Calculated properties

GaAlO3 (space group R3c) was studied in DFT-PBE, where its direction-averaged hole mass mh (harmonic mean) equals 1.529 m_0.
GaRb3P2 (space group C2/c) (fixed K3GaP2 cell) was studied in PBE+D3(BJ), where its direction-averaged hole mass mh (harmonic mean) equals 1.535 m_0.
Within DFT-PBE, Li4AgBr5 (space group R-3m) is found to have a direction-averaged hole mass mh (harmonic mean) of 1.458 m_0.
Within DFT-PBE, MnLiO2 (space group P-1) ((001) plane strained biaxially by -4.5%, remaining dimensions unchanged) is found to have a direction-averaged hole mass mh (harmonic mean) of 2.037 m_0, a highest spin magnetic moment among all atomic sites of 3.398 Bohr magnetons, a strain energy of 41.28 meV per atom and a half-trace of the in-plane stress tensor (compression negative) of -16.35 GPa. In the lab, MnLiO2 (Pmmn) shows an ordered moment of 3.69 μB (for Mn, at 11 K, by neutron diffraction, on a powder).
Within DFT-PBEsol, NbTaK2O6 (space group P4/mmm) (strained +4.5% in shear between [110] and [001]) (remark: doubtful) is found to have a direction-averaged hole mass mh (harmonic mean) of 1.478 m_0.
Within PBE+D3(BJ), ordered SnS1.75Se0.25 (space group Cm) (uniaxially strained by -1% along [001]) (remark: doubtful) is found to have a direction-averaged hole mass mh (harmonic mean) of 0.564 m_0.
Within TASK, TeI2 (space group P4_2/mnm) is found to have a direction-averaged hole mass mh (harmonic mean) of 0.962 m_0.
MgGeO2 (space group P4mm) (under 1.5 GPa) was studied in DFT-PBE, where its direction-averaged hole mass mh (harmonic mean) equals 1.125 m_0.
Within DFT (LDA), ordered Sb2S1.5Se1.5 (space group Pm) is found to have a direction-averaged hole mass mh (harmonic mean) of 1.056 m_0.
RbAsF6 (space group R-3) was studied in DFT-PBEsol (remark: doubtful: two programs disagree under PBEsol), where its direction-averaged hole mass mh (harmonic mean) equals 6.651 m_0.
As2S3 (space group C2/m) was studied in PBE+rVV10L, where its direction-averaged hole mass mh (harmonic mean) equals 0.401 m_0.
Pb2ZrGeN4 (space group Cm) (at 5 GPa) was studied in DFT-PBEsol, where its direction-averaged hole mass mh (harmonic mean) equals 0.714 m_0.